[rVV10] CrP4 in C2/c (remark: in its own antiferromagnetic order): net moment = 0.0 μB per atom
[DFT-PBE] CeNi2Al3 in P6/mmm: net moment = 0.0 μB per atom
[MS2] CoGa2O4 in Imma (remark: in its own antiferromagnetic order): net moment = 0.0 μB per atom
[DFT-r2SCAN] spinel ZnCr2S4: net moment = 0.9 μB per atom [experimental value: saturation moment per atom 0.8571 μB (single crystal, in a saturating field, 1.5 K, pulsed-field magnetisation)]
[DFT-PBEsol] Ca3Cr2Si3O12 in Ia-3d (remark: in its own antiferromagnetic order): net moment = 0.0 μB per atom
[DFT-PBEsol] VCl3 in R-3: net moment = 0.5 μB per atom
[DFT-PBEsol] spinel Ni3S4: net moment = 0.0 μB per atom
[PBE+D3] filled skutterudite CeFe4P12 in Im-3: net moment = 0.0 μB per atom
[DFT (LDA)] D03 Fe3Ga in Fm-3m: net moment = 1.4 μB per atom
[r²SCAN+rVV10] rocksalt EuS: net moment = 3.5 μB per atom [experimental value: saturation moment per atom 3.5 μB (NaCl type, low temperature)]
[HSE06+D3] Heusler Ni2VSn (remark: in its own antiferromagnetic order): net moment = 0.0 μB per atom
[rev-vdW-DF2] PdCrO2 in R-3m (remark: in its own antiferromagnetic order): net moment = 0.0 μB per atom
[r²SCAN+rVV10] manganosite (MnO) (remark: in its own antiferromagnetic order): net moment = 0.0 μB per atom
[r²SCAN-L] B2 ZrRu in Pm-3m: net moment = 0.0 μB per atom
[revPBE+D3] Cr2SiO4 in Fddd (remark: D3 may have made this false; in its own antiferromagnetic order): net moment = 0.0 μB per atom
[DFT-PBEsol] rutile-type RuO2: net moment = 0.0 μB per atom